Computed values

crystal; symmetry; case; functional; remark; magnetization M [μB/atom]; measured
CsMnBiCl₆; P312, no. 149; -; DFT-LDA; -; 0.56; -
HfFe₄Zn₂Ge; P4/mmm, no. 123; -; vdW-DF2; doubtful: it relaxed to a cell whose proportions differ from the given one's by over 8%; 0.43; -
V4Se7S; P3m1; spins ferromagnetic; optB88-vdW; -; 0.31; -
AgMnTiS₄; Imma, no. 74; -; DFT (PBEsol); -; 0.00; -
CoP₂O₆; P3̄1m, no. 162; -; hybrid DFT (HSE06); not the ground state; 0.33; -
Fe₂Pd₃Pt₃; Fmmm, no. 69; -; HISS; -; 0.09; -
Hf₃VCo₄; P4/mmm, no. 123; (001) biaxial strain, ε∥ = +2%, ε⊥ = 0; DFT (r2SCAN); -; 0.64; -
FePdSb; P4/nmm, no. 129; +−+− spin arrangement; hybrid DFT (HSE06); -; 0.00; -
stannite-type CuMn₂InSe₄; I4̄2m, no. 121; +1% uniaxial deformation along [110]; LC-ωPBE; -; 0.00; -
H4MnAs3NS6; R3; +0.75% biaxial strain in the (0001) plane; BLYP; -; 0.33; -
Fe₅Pt₄Ni; Pmmm, no. 47; -; hybrid DFT (HSE06); -; 1.85; -
VTe₂; Pa3̄, no. 205; -; AM05+SOC; -; 1.00; -
FeMnPt3Ni; P4mm; at 2 GPa; DFT (PBEsol); not the ground state; 1.15; -
Cu₂Co₂In₃Sn; Pmm2, no. 25; -; DFT (r2SCAN); -; 0.34; -
Nb₂MnTe₄; C2/m, no. 12; ferromagnetic alignment; hybrid DFT (HSE06); -; 0.67; -
ordered MoReS₁.₅Te₂.₅; P3m1, no. 156; P = 1 GPa; hybrid DFT (HSE06); -; 0.11; -
L10 CoPt; -; (001) biaxial strain, ε∥ = -2.25%, ε⊥ = 0; PBEsol+SOC; -; 1.03; unstrained CoPt (P4/mmm): net moment 1.2 μB/atom
La₂VAlO₆; P4/mmm, no. 123; -; LAK; -; 0.20; -
Ti₂CrIr₂CuGa₂; P4̄m2, no. 115; ε = +1.5% along [100], all other strain components zero; DFT (PBEsol); -; 0.15; -
Cu₂MnHfS₄; Fmm2, no. 42; -; hybrid DFT (HSE06); -; 0.00; -
BaCaMnCoO₅; I4/mmm, no. 139; +1% uniaxial deformation along [001]; DFT (r2SCAN); -; 0.78; -
MoMnNi₂; I4/mmm, no. 139; -; r2SCAN+rVV10; doubtful; 0.54; -
MoCo₃; I4/mmm, no. 139; keeping the MoPt₃ lattice; DFT (r2SCAN); doubtful; 1.16; -
CoAl₂; I4/mmm, no. 139; keeping the RuAl₂ lattice; hybrid DFT (HSE06); -; 0.33; -
SrBi₃Fe₃TiO₁₂; R3, no. 146; -; hybrid DFT (HSE06); -; 0.75; -
TaFe; Pm3̄m, no. 221; ferromagnetic alignment; DFT (r2SCAN); -; 0.47; -
FeCo4Sn; C2/m; -; TM; -; 1.32; -
PbMn2F6; P-31m; spins ferromagnetic; hybrid DFT (HSE06); -; 1.11; -
Sr₂NiO₂Cl₂; I4/mmm, no. 139; ferromagnetic (001) planes stacked antiferromagnetically; DFT (r2SCAN); -; 0.00; -
FeCo3Ni3; P63/m; -3.6% biaxial strain in the (0001) plane; rVV10; -; 1.30; -
CoIrAg14; Cmmm; -; DFT (PBEsol); -; 0.10; -
Mn₃Sn; P6₃/mmc, no. 194; -; DFT (r2SCAN); -; 2.80; -